formula & space group & method & result & experiment \\
\hline
tetragonal BaP4Pd2 & #139 & DFT-r2SCAN & atomic volume 19.9 A^3/atom & - \\
monoclinic BiF6Lu & #11 & DD-r2SCANH with spin-orbit coupling & difference between the lowest direct and fundamental band gaps (E_dir − Eg) in DD-r2SCANH 0.19 eV & - \\
defect pyrochlore O3PbRu & - & r2SCAN+rVV10 & atomic volume 13.4 A^3/atom & - \\
cubic Be2FeH6 & #225 & DFT-PBE & calculated bandgap 2.29 eV & - \\
orthorhombic K2O11P4 & #32 & DFT-r2SCAN & ρ_calc 2.39 g/cm3; cohesive energy 5.02 eV atom⁻¹ & - \\
monoclinic AgRbTe3Zr & #11 & r2SCAN+rVV10 & magnetic moment 0.00 μB per atom & - \\
YHTe & P-6m2 & GW (G₀W₀@r2SCAN) & calculated bandgap 2.58 eV & - \\
cubic iron phosphate (FePO4) & #220 & r2SCAN+U & ρ_calc 2.52 g/cm3; energy relative to competing phases 35 meV per atom & FePO4 (α, trigonal, P3121): density 3.02 g/cm³ \\
monoclinic AgF8Mo & #4 & r2SCAN+U & ρ_calc 3.29 g/cm3; energy relative to competing phases 39 meV per atom & - \\
hexagonal tungsten trifluoride (WF3) & #193 & r2SCAN+rVV10 & largest local moment 1.22 Bohr magnetons; magnetization 0.00 T; energy of the lowest non-ferromagnetic order relative to the ferromagnetic state -132 meV per magnetic atom & - \\
rhombohedral AcFeO3 & #167 & r2SCAN+U & largest local moment 3.92 Bohr magnetons; magnetization 0.00 T; energy of the lowest non-ferromagnetic order relative to the ferromagnetic state -272 meV per magnetic atom & - \\
dittmarite-type KMgPO4·H2O & - & r2SCAN+rVV10 & atomic volume 10.7 A^3/atom & volume 10.95 Å³/atom (224 K, diffraction) \\
hexagonal BOsTa & #189 & DFT-PBE & atomic volume 12.6 A^3/atom & - \\
monoclinic BeCdN3P & #9 & HSEsol & calculated bandgap 3.55 eV & - \\
tetragonal Bi2BrO4Y & #123 & DFT-r2SCAN & ρ_calc 7.76 g/cm3; energy relative to competing phases -73 meV per atom; cohesive energy 4.85 eV atom⁻¹ & - \\
rhombohedral F6FeSb & #148 & r2SCAN+U & enthalpy of formation -2.47 eV atom⁻¹ & - \\